{"compound": "Al6Ni3Co2Rh", "space_group": "P4mm, no. 99", "system": "Ge substitutional on Al (GeAl) (site 4 of 6), substituted fraction x = 1/24", "method": "PBEsol", "remark": "doubtful", "net spin moment of the cell [μB]": 0.958}
{"compound": "AlIn7P6As2", "space_group": "R3m, no. 160", "system": "neutral Al antisite on the In site (AlIn) (site 7 of 7), 48-atom supercell, referenced to the pure elements", "method": "PBEsol+D3", "remark": "doubtful: it includes the strain energy of another functional's geometry", "formation energy [eV]": -0.6}
{"compound": "PdAg8", "space_group": "I4/mmm", "system": "(110) surface, 12.1 Å film", "method": "HSE06", "calculated band gap [eV]": 0.0}
{"compound": "Al2GdSi2", "space_group": "P-3m1, no. 164", "method": "HSE06", "density of states within about 0.4 eV of the Fermi level [states/eV per atom]": 0.265, "spin polarisation near the Fermi level [%]": 9.34, "largest spin moment on one atom [μB]": 7.136}
{"compound": "BN", "space_group": "P-6m2", "method": "rev-vdW-DF2", "volume [Å³/atom]": 9, "experiment": "BN (F-43m): volume 5.91 Å³/atom (diffraction)"}
{"compound": "CuPd8Ge2(001) surface", "space_group": "Immm, no. 71", "system": "5.7 Å thin film", "method": "PBEsol", "density of states within about 0.2 eV of the Fermi level [states/eV per atom]": 0.952}
{"compound": "Li4UO5", "space_group": "I4/m", "method": "sX-LDA", "calculated band gap [eV]": 3.8}
{"compound": "RhCu5", "space_group": "R32", "system": "(10-10) surface, 6.4 Å film", "method": "HSE06", "density of states within about 0.2 eV of the Fermi level [states/eV per atom]": 0.368}
{"compound": "Be2SeTe(110) surface", "space_group": "I-42d, no. 122", "system": "9.5 Å thin film", "method": "HSE06", "mean distance to the nearest neighbour [Å]": 2.241, "distance between the film's outermost nuclei [Å]": 8.024, "shortest distance between two atoms [Å]": 2.134}
{"compound": "MoPt5Cu4", "space_group": "P4/mmm", "system": "(110) surface, 7.8 Å film", "method": "r2SCAN+D3(BJ)-ATM", "surface energy [J/m2]": 2.4}
{"compound": "Ba2Sr2SnS5", "space_group": "Cm", "method": "TASK", "remark": "doubtful", "hole mass (harmonic mean over directions) [m_e]": 0.478}
{"compound": "CuInSn", "space_group": "P4/nmm", "system": "(100) surface, 9.0 Å film", "method": "PBEsol", "work function [eV]": 4.3}
{"compound": "MoV3Ta2", "space_group": "R-3m, no. 166", "system": "Zr substitutional on vanadium (Zr_{V}), substituted fraction x = 1/12", "method": "PBEsol", "substitution energy [eV]": 1.5}
{"compound": "ZrBa2GeO6", "space_group": "Fm-3m, no. 225", "system": "Ga substitutional on Ge (GaGe), substituted fraction x = 1/4", "method": "LDA", "remark": "doubtful", "net spin moment of the cell [μB]": 0.328, "largest spin moment on one atom [μB]": 0.025}
{"compound": "Ni2HfTe3(110) surface", "space_group": "C2/m, no. 12", "system": "11.2 Å thin film", "method": "r2SCAN", "density of states within about 0.2 eV of the Fermi level [states/eV per atom]": 0.550}
{"compound": "GaZr3Se", "space_group": "Cmcm, no. 63", "method": "MACE-MPA-0 (machine-learned potential)", "remark": "doubtful: it relaxed to a cell whose proportions differ from the given one's by over 8%", "formation energy [eV/atom]": -0.7}